trigonal Ag2Cu7Sn3 (space group P3m1) by GGA-PBEsol -> volume 15 Å³/atom
h-scandium mononitride by r2SCAN meta-GGA -> volume 13 Å³/atom; vs experiment: ScN (Fm-3m): volume 11.39 Å³/atom (diffraction)
orthorhombic Sb2GeO5 (space group Cmc21) by GGA-PBEsol -> volume 14 Å³/atom
L12 ScGa3 (space group Pm-3m) by SevenNet-0 (machine-learned potential) -> volume 17 Å³/atom; vs experiment: volume 17.17 Å³/atom (diffraction)
monoclinic IrPtSi2 (space group P21/m), biaxially strained by -1% in the (010) plane by MACE-MPA-0 (machine-learned potential) -> volume 15 Å³/atom
trigonal Hf2Si4CGe5 (space group P3m1) by GGA-PBEsol -> volume 19 Å³/atom
Ge2Si (space group I4/mmm) by GGA-PBE -> volume 19 Å³/atom
orthorhombic TiSnS4 (space group Imma), uniaxial strain ε = +0.5% along [010] by GGA-PBE -> volume 23 Å³/atom
PdNi3Ge4 (space group Pm) by SevenNet-0 (machine-learned potential) -> volume 14 Å³/atom
In4N3P (space group P-43m) by r2SCAN meta-GGA -> volume 18 Å³/atom
clausthalite (lead(II) selenide), biaxially strained by +0.8% in the (001) plane by GGA-PBE -> volume 30 Å³/atom; vs experiment: unstrained PbSe (Fm-3m): volume 28.67 Å³/atom (298 K, diffraction)
hexagonal YSeH (space group P-6m2), biaxially strained by +1% in the (0001) plane by revPBE -> volume 17 Å³/atom
hexagonal Au2Al (space group P63/mmc) by SevenNet-l3i5 (machine-learned potential) -> volume 17 Å³/atom
In6PAs3Sb2 (space group Pmm2) by PBEsol+D3 -> volume 30 Å³/atom
cubic LiMg2Hg (space group Fm-3m) by WC -> volume 19 Å³/atom
hexagonal Ti6AlSiC4 (space group P-6m2), biaxially strained by +1% in the (0001) plane by GGA-PBEsol -> volume 12 Å³/atom
hexagonal B2NP (space group P-6m2), under 3 GPa pressure by GFN1-xTB (tight binding) (remark: doubtful: it relaxed to a cell whose proportions differ from the given one's by over 8%) -> volume 12 Å³/atom
orthorhombic Si2N2O (disilicon dinitride oxide) (space group Cmc21), biaxially strained by -1.5% in the (010) plane by PET-OMat-S (machine-learned potential) -> volume 12 Å³/atom; vs experiment: unstrained Si2N2O (Cmc21): volume 11.70 Å³/atom (diffraction)
TiMoN2O2 (space group C2/m), -1% biaxial strain in the (010) plane by PET-OMat-S (machine-learned potential) -> volume 13 Å³/atom
WMoN2 (space group P-6m2), P-6m2 order with 6% unlike pairs by GGA-PBEsol -> volume 10 Å³/atom
ReTe2 (space group Pa-3) by GGA-PBE -> volume 24 Å³/atom
monoclinic TaWS2Se2 (space group C2/m) by PBE+D3(BJ) -> volume 19 Å³/atom
rutile stannic oxide by rigid-ion Morse (force field) -> volume 12 Å³/atom; vs experiment: volume 11.92 Å³/atom (diffraction)
orthorhombic ordered Sn0.5Si0.5O2 (space group Cmmm) by MACE-MPA-0+D3(BJ) (machine-learned potential) -> volume 10 Å³/atom